[r2SCAN+D3(BJ)-ATM] ZrSiC2 (P3m1), +1.6% biaxial strain in the (0001) plane, other dimensions held (remark: doubtful): relative permittivity εr (electronic contribution, averaged over directions) = 12.45, static refractive index n(0) averaged over directions = 3.529
[DFT-PBEsol] silver iodide (AgI), atomically thin sheet: electron affinity (EA) = 3.51 eV
[mBJ] tetragonal magnesium chromite (MgCr2O4) (#141), +3% (001) biaxial strain: theoretical lowest direct bandgap = 3.506 eV; vs experiment: MgCr2O4 (Fd-3m): optical gap = 1.95 eV (nanostructure, diffuse reflectance)
[PBE+D3(BJ)] InGaS2 (P63mc): orientationally averaged effective hole mass (harmonic average) = 0.312 m0, VRH shear modulus G = 18.71 GPa, polycrystalline Young's modulus (Hill) = 46.97 GPa, second-order elastic constant C11 = 88.34 GPa, second-order elastic constant C12 = 26.22 GPa
[MACE-MPA-0 (machine-learned potential)] tetragonal GaInMn6C2 (#123): bulk modulus = 155 GPa
[optB88-vdW] hexagonal ReTaS4 (#187): bulk modulus = 59 GPa
[PET-OMAD-S (machine-learned potential)] GaAlAsSb (C2/m): VRH shear modulus G = 31.35 GPa, polycrystalline Young's modulus (Hill) = 81.67 GPa, Hill-averaged Poisson ratio = 0.302, polycrystalline longitudinal elastic wave velocity vl = 4.289 km/s, polycrystalline shear wave velocity = 2.283 km/s, elastic Debye temperature θD = 278.6 K
[DFT (r2SCAN)] tetragonal γ-lithium aluminate: bulk modulus = 101 GPa